r²SCAN+rVV10 gives the Pb4AsP3(001) surface in #2 an E_vac − E_VBM of 4.33 eV.
r²SCAN+rVV10 predicts that Ba2Pr7P6 in #166 (remark: 4f moments left out) has a largest local moment of 0.22 Bohr magnetons, a volume magnetization μ_0M of 0.00 T, a spin polarization ratio at the Fermi energy (absolute value) of 0.00 % and an E(lowest non-FM order) − E(FM) of -11 meV per magnetic atom.
r²SCAN+rVV10 gives the (01-12) surface of Pb3Bi3InTe8 in R-3m a specific surface energy of 0.33 J m⁻².
phonons alone in r²SCAN, at 300 K gives Sc2In2N in #166 an electronic mean free path ℓ at T = 300 K from r²SCAN, with any spin–orbit coupling correction included of 6.6 nm and a resistivity due to electron-phonon scattering at 300 K of 21.91 uOhm cm.
HSE06 predicts that tetragonal zircon BiVO4 in I41/amd has a theoretical minimum direct band gap of 3.74 eV.
AMSET without the carriers' screening of phonons (r²SCAN's bands fitted to HSE06's, with spin-orbit coupling) gives PbPtSe3 in Pnma (temperature: 600, bands: hse06, carriers: electrons, doping: 19) a thermoelectric power from AMSET for 10¹⁹ electrons/cm³ at 600 K of -404 μV K⁻¹, a maximum n-type power factor at 600 K (AMSET) of 30.8 μW/(cm K²), an AMSET-calculated best-axis power factor (PF) at 600 K, maximized over electron concentration of 44.5 μW/(cm K²), a thermoelectric power factor (PF) anisotropy ratio, best/worst axis, with electron doping optimised for the best axis (AMSET, T = 600 K) of 2.1 and a peak dimensionless figure of merit for electron carriers at 600 K with an assumed phonon thermal conductivity κ_ph of 1.10.
r²SCAN+rVV10 predicts that CuAuGaAlTe4 in #82 has an elastic shear modulus of 24 GPa and a Young's modulus of 63 GPa.
r2SCAN gives Pd2Si in #189 an elastic shear modulus of 54 GPa and a Young's modulus of 147 GPa.
Experiment gives BaTi6O13 (P-1) a volume of 11.44 Å³/atom (diffraction). r²SCANh predicts that BaTi6O13 in #12 has a V/N of 13.0 A^3/atom.
r2SCAN gives LiSc7B8O4 in #164 a formation energy from the elements of -1.71 eV atom⁻¹.
Meep, on r²SCAN predicts that BaPbNbVO6 in #216 has a 248 nm extinction ratio as a wire-grid polarizer of 41.9 dB and a WGP transmittance at 248 nm of 36 %.
r²SCAN+rVV10 gives the K2Sr6Cd7Ge39(3-2-12) surface in #146 (remark: perhaps lowered by a distortion) a specific surface energy of 0.80 J m⁻².
r²SCAN with independent particles and HSE06's gap gives LaZn2NbN4 in P3121 a ν_d of 14.1, a polarization-dependent absorption edge shift of 0.01 eV, an electronic contribution to the relative permittivity at the independent-particle level of 6.82, a theoretical maximum solar cell efficiency for a film 500 nm thick of 1.7 % and a linear absorption coefficient at a wavelength of 589 nm of 0.00 per μm.
r2SCAN predicts that PbMo4Re2Se2S6 in #2 has a net magnetization of 0.00 μ_B/atom.
r2SCAN gives Zn4Zr3TiN8 in #156 a bulk modulus B_0 of 191 GPa.
r2SCAN gives Li5Ag2CuMg4Ge4Te16 in #1 a V/N of 31.3 A^3/atom.
r2SCAN gives LiAgAl2Te4 in #82 an ε_∞ (r2SCAN) of 6.55.
Boltzmann equation in PET-MAD, on a structure that the potential relaxed and DFT didn't gives RbBaBi in #62 (temperature: 300) an average lattice thermal conductivity at 300 K from the Boltzmann transport equation with a machine-learned potential of 0.70 W/mK, a largest principal value of the lattice thermal conductivity tensor at 300 K (machine learning interatomic potential, phonon BTE) of 0.80 W/mK, a smallest principal value of the MLIP-based BTE lattice thermal conductivity tensor at 300 K of 0.56 W/mK, a ratio of maximum to minimum directional lattice thermal conductivity at 300 K from the Boltzmann transport equation with a machine learning interatomic potential of 1.43, an isotopically pure mean κ_L at 300 K (MLIP, BTE) of 0.70 W/mK and an average fractional linewidth Γ/ω at T = 300 K from the phonon BTE with an ML potential of 1.99 %.
Experimentally, Tl2S (P-3m1) has a volume of 28.71 Å³/atom (diffraction). HSE06+D3 gives Tl2S in #164 a V/N of 28.9 A^3/atom.
r²SCAN+U predicts that Co2Mn5O8 in #4 (temperature: 300) has a Γ_4ph/Γ_total of heat-carrying phonons at 300 K (r2SCAN+U, BTE) of 12.1 % and a Λ_50 (r2SCAN+U phonon BTE, 300 K) of 15.8 nm.
HSE06 predicts that MgSnVO3F3 in #29 has a theoretical energy band gap of 2.94 eV.
r²SCAN+rVV10 predicts that Sc2PoS2 in #71 has a formation energy from the elements of -1.81 eV atom⁻¹.
r2SCAN predicts that LiY2MgZrN4 in R3m (spin-orbit: if heavy) has a ρ_ph(300 K) along the most conductive axis of 34.10 uOhm cm, a ratio of the largest to the smallest principal resistivity of 42.18, a phonon-limited resistivity at 77 K from the Ziman formula (r2SCAN, including any spin-orbit correction) of 4.11 uOhm cm, a phonon-limited TCR at 300 K (r2SCAN, including any SOC correction) of 0.437 % per K, a Drude momentum relaxation time of electrons at 300 K in r2SCAN, with any spin-orbit coupling correction included of 8.3 fs and a plasma frequency (r2SCAN, with any SOC correction) of 3.41 eV.
PBEsol gives CuAl3Se in #166 an elastic shear modulus of 21 GPa and a Young's modulus of 53 GPa.